DFT results

At the TM level, phosphorus pentabromide in Pbcm, #57 shows a computed width of the largest electronic gap close to E_F of 1.977 eV and a computed energy separation between the highest filled and lowest empty states of 1.977 eV. At the BEEF-vdW level, the (100) surface plane of InY4Se3 in I4/mmm, #139 (thickness t = 14.5 Å) shows a N(E) within ~0.2 eV of E_F of 0.324 states/eV per atom. According to PBEsol, Fe9Al8In4 in P1 has a N(E) within ~0.4 eV of E_F of 0.621 states/eV per atom, a spin polarisation in the vicinity of the Fermi level of -36.49 %, a maximum local spin moment of 2.111 Bohr magnetons and a Fe3Al4–Fe3In4 mixing energy (C2/m endmembers as reference) of 34.12 meV atom⁻¹. At the HISS level, the (001) surface plane of lithium oxide in P4_2/mnm, #136 (thickness t = 13.8 Å) shows a computed band gap E_g of 5.16 eV. In experiments on bulk Li2O (Fm-3m), the optical gap is 6.6 eV (optical absorption).